Simulation summary

With RPBE, we obtain for TiWC [P3m1] (remark: without LO-TO splitting) a highest Γ-point phonon frequency of 664 cm^-1.

With DFT (PBEsol), we obtain for an isolated sheet of ScTeCl (isotropic in-plane strain of +2%) (remark: without LO-TO splitting) a highest Γ-point phonon frequency of 287 cm^-1.

With MACE-MPA-0 (machine-learned potential), we obtain for Sr2RuSnO6 [Fm-3m, no. 225] (remark: without LO-TO splitting) a highest Γ-point phonon frequency of 766 cm^-1.

With r2SCAN meta-GGA, we obtain for PdHf2 [Fm-3m, no. 225] (remark: without LO-TO splitting) a highest Γ-point phonon frequency of 152 cm^-1.

Calculations on Zr3GeO8 [R-3m] with rigid-ion Morse (force field) (remark: without LO-TO splitting) yield a highest Γ-point phonon frequency of 768 cm^-1.

With DFT (PBEsol), we obtain for hexagonal yttrium orthoaluminate [P6_3/mmc, no. 194] (remark: without LO-TO splitting) a highest Γ-point phonon frequency of 849 cm^-1.

With PET-OMAD-S (machine-learned potential), we obtain for Sn2Si5Ge7 [Imm2, no. 44] (Imm2 ordered phase, 29% dissimilar pairs) (remark: without LO-TO splitting) a highest Γ-point phonon frequency of 388 cm^-1.

Calculations on MgZn2O3 [P3m1, no. 156] (-2% (0001) biaxial strain) with CHGNet 0.3.0 (machine-learned potential) (remark: without LO-TO splitting) yield a highest Γ-point phonon frequency of 572 cm^-1.

Calculations on ordered MgS0.5Se0.5 [P3m1, no. 156] with DFT (PBE) (remark: without LO-TO splitting) yield a highest Γ-point phonon frequency of 323 cm^-1.

With DFT (PBEsol), we obtain for lithium aluminum selenide [R3m, no. 160] (remark: without LO-TO splitting) a highest Γ-point phonon frequency of 463 cm^-1.

Calculations on PbGe7 [Pmm2, no. 25] with PET-MAD-S 1.6 (machine-learned potential) (remark: without LO-TO splitting) yield a highest Γ-point phonon frequency of 274 cm^-1.

Calculations on a sheet of HfZrSe4 (+1% biaxial strain in its plane) with DFT (PBE) (remark: without LO-TO splitting) yield a highest Γ-point phonon frequency of 233 cm^-1.

With DFT (PBE), we obtain for rubidium tetrachloroplatinate [P4/mmm, no. 123] (constrained to the Cs2PtCl4 lattice) (remark: without LO-TO splitting) a highest Γ-point phonon frequency of 310 cm^-1.

With DFT-LDA, we obtain for 2H-aluminum phosphide (remark: without LO-TO splitting) a highest Γ-point phonon frequency of 440 cm^-1.

With PET-OMat-S (machine-learned potential), we obtain for HfNbO4 [P21] (remark: without LO-TO splitting) a highest Γ-point phonon frequency of 718 cm^-1.

With rVV10, we obtain for bismuth tellurobromide [Pnma, no. 62] (remark: without LO-TO splitting) a highest Γ-point phonon frequency of 144 cm^-1. Experimentally, BiTeBr (ambient-pressure layered phase, BiTeI type, P3m1) has a highest zone-centre phonon of 152 cm⁻¹ (single crystal, 300 K, Raman spectroscopy).

Calculations on vacancy-ordered double perovskite rubidium hexachlorotitanate with DFT (PBEsol) (remark: without LO-TO splitting) yield a highest Γ-point phonon frequency of 329 cm^-1.

With PET-MAD-S 1.6 (machine-learned potential), we obtain for TiPt3Si3Ge [Pm, no. 6] (remark: without LO-TO splitting) a highest Γ-point phonon frequency of 380 cm^-1.

Calculations on TiPtSe4 [P-3m1] with GFN1-xTB (tight binding) (remark: doubtful: it relaxed to a cell whose proportions differ from the given one's by over 8%; without LO-TO splitting) yield a highest Γ-point phonon frequency of 239 cm^-1.

Calculations on ordered Si0.5Ge0.5 [I-4m2, no. 119] with DFT (PBE) (remark: without LO-TO splitting) yield a highest Γ-point phonon frequency of 460 cm^-1. When Si0.5Ge0.5 (diamond-type random alloy, Fd-3m) is measured, the highest zone-centre phonon is 490 cm⁻¹ (film, 300 K, Raman scattering).

Calculations on Co2OS [P-6m2, no. 187] (at 5 gigapascals) with PET-OMat-S (machine-learned potential) (remark: without LO-TO splitting) yield a highest Γ-point phonon frequency of 350 cm^-1.

With PBE+D3(BJ), we obtain for ZrPCl [P3m1, no. 156] (+1.6% (0001) biaxial strain) (remark: without LO-TO splitting) a highest Γ-point phonon frequency of 345 cm^-1.

With MACE-MPA-0 (machine-learned potential), we obtain for HfZr2Se6 [Immm, no. 71] (remark: without LO-TO splitting) a highest Γ-point phonon frequency of 196 cm^-1.

With optB88-vdW, we obtain for RbLiO [P63/mmc] (remark: without LO-TO splitting) a highest Γ-point phonon frequency of 527 cm^-1.